{"formula": "rhombohedral Sc₆MnZnN₂", "sg": "R32", "xc": "DFT-PBEsol", "net spin moment [Bohr magnetons per atom]": 0.36}
{"formula": "HfTiNbSn", "sg": "P4mm", "case": "+0.8% biaxial strain in the (001) plane", "xc": "PET-OMAD-S (machine-learned potential)", "volume [Å³/atom]": 19.2}
{"formula": "Cr3Si-type trimolybdenum silicide", "xc": "DFT (r2SCAN)", "remark": "doubtful: two programs disagree under PBEsol", "extinction coefficient at 589 nm": 3.642}
{"formula": "orthorhombic BaSrPbF₆", "sg": "Imm2", "case": "-2% uniaxial strain parallel to [100]", "xc": "GLLB-SC", "calculated lowest direct band-gap energy E_dir [eV]": 8.683}
{"formula": "rhombohedral Mg₄PdPt₂", "sg": "R-3m", "xc": "DFT-PBEsol", "formation energy per atom [eV atom⁻¹]": -0.69}
{"formula": "Li2CaZrAs4", "sg": "P4mm", "case": "+0.75% biaxial strain in the (110) plane", "xc": "MACE-MPA-0 (machine-learned potential)", "elastic strain energy [meV per atom]": 0.812, "half-trace of the in-plane stress tensor (compression negative) [GPa]": 0.888}
{"formula": "rhombohedral WTa₂Si₂C₅", "sg": "R3m", "xc": "DFT (LDA)", "N(E) within ~0.2 eV of EF [states/eV per atom]": 0.397}
{"formula": "cubic UPt₄Sn", "sg": "F-43m", "xc": "DFT (r2SCAN)", "volume [Å³/atom]": 18.4}
{"formula": "orthorhombic Al₃BAs₃Sb", "sg": "Amm2", "case": "-1% uniaxial strain parallel to [001]", "xc": "DFT (r2SCAN)", "volume [Å³/atom]": 21.8}
{"formula": "trigonal Bi₃RuFe₂O₉", "sg": "P-3m1", "xc": "DFT (r2SCAN)", "formation energy per atom [eV atom⁻¹]": -1.15}
{"formula": "tetragonal SrZn₄Ge₃", "sg": "P4/mmm", "xc": "DFT-PBEsol", "compression modulus [GPa]": 67}
{"formula": "Ru3Rh2Co7", "sg": "P3m1", "xc": "BEEF-vdW", "net spin moment [Bohr magnetons per atom]": 1.00}
{"formula": "tetragonal Cu₂HgSnTe₄", "sg": "I-42m", "case": "(100)-plane biaxial strain: +3%, cell clamped out of plane", "xc": "DFT-PBEsol", "elastic strain energy [meV per atom]": 16.56, "half-trace of the in-plane stress tensor (compression negative) [GPa]": 2.869}
{"formula": "hexagonal Ba₃As₂Sb", "sg": "P-62m", "xc": "B3PW91", "calculated VBM–CBM gap [eV]": 1.20}
{"formula": "orthorhombic trinickel aluminide (Ni₃Al)", "sg": "Cmmm", "xc": "hybrid DFT (HSE06)", "remark": "doubtful", "average Fermi velocity [10⁵ m/s]": 3.858}
{"formula": "Lu5Se4S", "sg": "I4/mmm", "case": "-1% biaxial strain in the (001) plane", "xc": "DFT (r2SCAN)", "εzz (z normal to the (001) plane) [%]": 0.930}
{"formula": "hexagonal Sb₂Si₃S₉", "sg": "P6₃/m", "case": "(0001)-plane biaxial strain: -2%", "xc": "r2SCAN+D3(BJ)", "calculated VBM–CBM gap [eV]": 2.30}
{"formula": "cubic ZnNbF₆", "sg": "Fm-3m", "xc": "vdW-DF-C09", "lowest zone-center optical phonon frequency (negative if imaginary) [cm^-1]": -65.33}
{"formula": "orthorhombic lithium metatantalate (LiTaO₃)", "sg": "Pnma", "xc": "DD-r2SCANH", "calculated VBM–CBM gap [eV]": 4.97, "expt.": "LiTaO3 (R3c): band gap 4.7 eV"}
{"formula": "rhombohedral GeBi₂Te₄", "sg": "R-3m", "xc": "PET-OMAD-S (machine-learned potential)", "remark": "doubtful: it includes the strain energy of another functional's geometry", "formation energy per atom [eV atom⁻¹]": -0.19, "expt.": "formation enthalpy -114 kJ/mol"}
{"formula": "orthorhombic MoWRh₂Co₄", "sg": "Amm2", "xc": "vdW-DF-cx", "calculated VBM–CBM gap [eV]": 0.00}
{"formula": "orthorhombic ScSiGe", "sg": "Cmcm", "xc": "r2SCAN+rVV10", "formation energy per atom [eV atom⁻¹]": -0.46}
{"formula": "hexagonal InGaSe₃", "sg": "P6₃/mmc", "xc": "DFT (r2SCAN)", "volume [Å³/atom]": 24.9}
{"formula": "SrTe3", "sg": "P-421m", "case": "at 1 GPa", "xc": "SevenNet-0 (machine-learned potential)", "remark": "doubtful", "volume [Å³/atom]": 32.6}
{"formula": "orthorhombic C₇H₁₃Cl₂N", "sg": "P2₁2₁2₁", "case": "under an applied pressure of 2 GPa", "xc": "rVV10", "volume [Å³/atom]": 8.3, "expt.": "C7H13Cl2N (P212121) at ambient pressure: volume 9.96 Å³/atom (293 K, diffraction)"}
{"formula": "rhombohedral PbReF₆", "sg": "R-3m", "xc": "TM", "remark": "doubtful", "hole effective mass (harmonic mean over directions) [m_e]": 2.999}
{"formula": "hexagonal Gd₃YCd₁₂", "sg": "P-6m2", "xc": "DFT (r2SCAN)", "N(E) within ~0.4 eV of EF [states/eV per atom]": 0.511, "electron spin polarization in an energy window around EF [%]": -6.70, "highest spin magnetic moment among all atomic sites [μB]": 7.291}
{"formula": "rhombohedral ytterbium oxide chloride (YbOCl)", "sg": "R-3m", "case": "-3% uniaxial strain parallel to [11-20]", "xc": "B3LYP", "remark": "4f levels left out", "calculated VBM–CBM gap [eV]": 6.44}
{"formula": "monoclinic C₁₀H₈As₃O₆Ta", "sg": "C2", "xc": "rVV10", "CBM effective mass [m_e]": 1.30}
{"formula": "tetragonal LaMnNP", "sg": "P4/nmm", "case": "(001)-plane biaxial strain: +3%", "xc": "DFT (r2SCAN)", "remark": "doubtful", "local orbital moment on the most magnetic species [μB]": 0.009, "elastic strain energy [meV per atom]": 25.91, "half-trace of the in-plane stress tensor (compression negative) [GPa]": 8.680}
{"formula": "tetragonal CsHBr₂", "sg": "I4/mcm", "case": "[110], [001] shear strain component = +2.25%", "xc": "PET-OMAD-S+D3(BJ) (machine-learned potential)", "elastic strain energy [meV per atom]": 0.289, "shear stress τ [GPa]": 0.131}
{"formula": "trigonal HfSeTe", "sg": "P3m1", "xc": "hybrid DFT (HSE06)", "calculated VBM–CBM gap [eV]": 0.29}